Calculated properties

Formula & Space group & Case & experiment & Theory & Remark & Result \\
\hline
Ba$_3$Al$_2$Si$_2$ & #71 & +3% biaxial strain in the (100) plane & unstrained Ba3Al2Si2 (Immm): volume 29.86 Å³/atom (diffraction) & PET-OMAD-S (machine-learned potential) & - & volume 31.7 Å³/atom \\
BaCO$_3$ & #12 & - & - & DFT (PBEsol) & - & shortest distance from Ba to another atom 2.630 Å \\
KInS$_2$ & #166 & - & KInS2 (C2/c): volume 27.91 Å³/atom (diffraction) & SevenNet-0 (machine-learned potential) & - & volume 24.8 Å³/atom \\
rock-salt AgCl & Fm-3m & - & bulk modulus 44 GPa & DFT (PBEsol) & - & bulk modulus 57 GPa \\
Co3NiCu4 & C2 & - & - & EAM (force field) & without LO-TO splitting & highest zone-center phonon frequency 301 cm-1 \\
CrNiAs & #189 & +4.5% shear strain between [11-20] and [1-100] & - & CHGNet 0.3.0 (machine-learned potential) & - & energy relative to the unstrained cell 1.833 meV/atom; shear stress 1.007 GPa \\
Y$_2$TaNbO$_8$ & #115 & - & - & PET-MAD-S 1.6 (machine-learned potential) & - & volume 14.7 Å³/atom \\
Sn$_2$Ge$_2$S$_7$Se & #156 & - & - & PET-OMat-S+D3(BJ) (machine-learned potential) & - & volume 21.6 Å³/atom \\
TaOS & #65 & - & - & SevenNet-0 (machine-learned potential) & - & bulk modulus 193 GPa \\
BaPbZr$_2$O$_6$ & #25 & -1.6% uniaxial strain along [001] & - & MACE-MPA-0 (machine-learned potential) & - & volume 15.2 Å³/atom \\
GeSSe & P3m1 & - & GeSSe (β): density 3.6 g/cm³ (phase obtained by shock compression) & PBE+D3(BJ) & - & lattice constant a 3.512 Å; lattice constant c 5.846 Å; density 4.883 g/cm³; mean distance to the nearest neighbour 2.481 Å; shortest distance from Ge to its first shell of neighbours 2.454 Å; longest distance from Ge to its first shell of neighbours 2.534 Å \\
HfTi$_5$N$_6$ & #10 & -3.6% biaxial strain in the (001) plane & - & DFT (PBEsol) & - & lattice constant a 5.036 Å; lattice constant b 2.911 Å; lattice constant c 7.573 Å; density 7.507 g/cm³; mean distance to the nearest neighbour 2.075 Å; shortest distance from Hf to its first shell of neighbours 2.147 Å \\
NbWSSe$_3$ & #156 & - & - & GFN1-xTB (tight binding) & doubtful: it relaxed to a cell whose proportions differ from the given one's by over 8% & density of states within about 0.4 eV of the Fermi level 0.593 states/eV per atom \\
quartz (SiO$_2$) & #154 & -1% biaxial strain in the (0001) plane & unstrained SiO2 (quartz, P3121): band gap 9.0 eV (approximate) & WC & - & theoretical band gap 5.97 eV \\
ZrTiN$_2$ & #10 & - & - & PET-OMAD-S (machine-learned potential) & - & formation energy -1.92 eV/atom \\
double perovskite Ba2CoMoO6 & - & at 5 GPa & - & r2SCAN meta-GGA & - & net magnetic moment 0.30 μB/atom \\